| Crystal | Symmetry | Case | Theory | Remark | Result | measured |
|---|---|---|---|---|---|---|
| ScAgCdAl | F-43m | - | SevenNet-0 (machine-learned potential) | - | formation enthalpy -0.25 eV per atom | - |
| InGaSe2 | Cm | sheet, 2 layers | PBE+D3 | doubtful | ionization energy 5.59 eV | - |
| In4GaP2As3 | Imm2 | - | LAK | - | calculated E_gap 1.05 eV | - |
| MoNiSi | - | thin (110)-oriented layer, around 10 Å in thickness, indices relative to the ordered structure's axes, outermost Mo exchanged for Nb | r²SCAN | - | net spin moment 0.22 Bohr magnetons per atom | - |
| ZrSSe | C2/m | isolated sheet, 1L | PET-OMAD-S+D3(BJ) (machine-learned potential) | - | cleavage energy 0.71 J m-2 | - |
| TiNiSi2 | Pmm2 | - | GGA-PBE | - | unit-cell edge length a 3.787 Å; b 3.833 Å; unit cell dimension c 3.543 Å | - |
| Pb2ZrTiO6 | Amm2 | (010) surface, 4.0 Å film | BLYP | - | electron affinity χ 3.33 eV | - |
| lacunar spinel GaTa4Se8 | - | point defect V_Se^0 (4-fold site), relative to the pure elements, supercell of 26 atoms | LAK | doubtful: it includes the strain energy of another functional's geometry | E_form 2.56 eV | - |
| TaW2 (0 0 1) | Fmmm | 13.5 Å thick | r²SCAN | doubtful: it includes the strain energy of another functional's geometry | γ_surf 3.50 J m-2 | - |
| TaIrCo2 | P4/mmm | point defect Ti_Ta, 25% Ti doping | GGA-PBEsol | - | unit-cell edge length a 3.700 Å; unit cell dimension c 3.656 Å; ⟨d⟩ from the doped site to its 12 NNs 2.593 Å; ΔV_atom/V_atom -1.148 % | - |
| CdAlGaS4 | I-4 | - | GGA-PBEsol | - | compression modulus 41 GPa | - |
| ZrMoIr2Si2 | Pmc21 | - | MACE-MPA-0 (machine-learned potential) | - | compression modulus 238 GPa | - |
| cubic perovskite BaZrO3 | - | point defect Ta_Zr, 25% Ta doping | r²SCAN | - | unit-cell edge length a 4.180 Å; ⟨d⟩ from the doped site to its 6 NNs 2.026 Å; ΔV_atom/V_atom -1.873 % | - |
| GaAl5Sb6 | Pmm2 | - | r²SCAN | - | formation enthalpy -0.25 eV per atom | - |
| CsPbI2Br | P4/mmm | - | PBE+D3 | - | volume per atom 48.0 Å^3/atom | CsPbI2Br (P21/m): volume 48.16 Å³/atom (295 K, diffraction) |
| monoclinic KO3Cl (0 1 0) | - | 8.4 Å thick | PBE0@PBE | - | calculated E_gap 7.47 eV | bulk KO3Cl (P21/m): band gap 8.0 eV (reflection and photoemission yield spectra) |
| ordered Ta0.5Nb0.5P (11-20) | P-6m2 | 9.9 Å thick | GGA-PBE | doubtful: it includes the strain energy of another functional's geometry | γ_surf 2.47 J m-2 | - |
| Sc2AlCu | P4/mmm | - | GGA-PBEsol | doubtful: it includes the strain energy of another functional's geometry | mixing energy relative to ScCu and ScAl in the Pm-3m structure 35.18 meV atom⁻¹ | - |
| NbAl5 | C2/c | - | GGA-PBE | - | electronic density of states near the Fermi level (within about 0.4 eV) 0.292 states/eV per atom | - |
| InSbTe3 | R3m | isolated sheet, 3-layer slab | DFT-LDA | doubtful | electronic density of states near the Fermi level (within about 0.2 eV) 0.167 states/eV per atom | - |
| Sn3S5Se | - | sheet | HSE06@PBE | - | calculated E_gap 2.22 eV | - |
| rutile TiO2 (1 0 0) | - | 13.9 Å thick | SevenNet-l3i5 (machine-learned potential) | - | γ_surf 0.63 J m-2 | TiO2 (rutile, P42/mnm): mean surface energy 2.2 J/m² (calorimetry) |
| SnGe2N4 | Imma | point defect C_N (next to 3 Ge and 1 Sn), 6.25% C doping | vdW-DF-cx | - | total magnetic moment per cell 0.998 μ_B; maximum local spin moment 0.344 μ_B | - |
| BaPtSi3 | I4mm | neutral Pt interstitial, 25-atom cell | r²SCAN | - | maximum host-atom displacement 0.826 Å | - |
| GaB5Sb3As3 | Cm | - | GGA-PBEsol | - | electronic density of states near the Fermi level (within about 0.4 eV) 0.073 states/eV per atom | - |
| Hf4NbC3N2 (0 1 0) | Imm2 | 6.8 Å thick | GGA-PBEsol | doubtful | electronic density of states near the Fermi level (within about 0.2 eV) 0.226 states/eV per atom | - |
| ZrNi4As2 (0 0 1) | P42/mnm | 5.6 Å thick | r²SCAN | - | electronic density of states near the Fermi level (within about 0.2 eV) 0.821 states/eV per atom | - |
| Nb3MoS8 | Cm | - | PBE+D3(BJ) | - | electronic density of states near the Fermi level (within about 0.4 eV) 0.515 states/eV per atom | - |
| MgTiO3 | - | (0001) film, about 9 Å thick, with Si for the outermost Ti | GGA-PBE | - | electron affinity χ 3.78 eV | - |
| HfZrO4 | Pc | - | SevenNet-l3i5+D3(BJ) (machine-learned potential) | - | formation enthalpy -3.50 eV per atom | - |
| HgCd3S2Se2 | P3m1 | - | GGA-PBE | - | calculated max. energy gap near EF 0.312 eV; calculated occupied-unoccupied gap 0.312 eV | - |
| Al | I4/mmm | - | GGA-PBEsol | - | ρλ figure of merit for basal-plane transport 5.099 10⁻¹⁶ Ω m²; ρλ figure of merit for c-axis transport 5.028 10⁻¹⁶ Ω m² | - |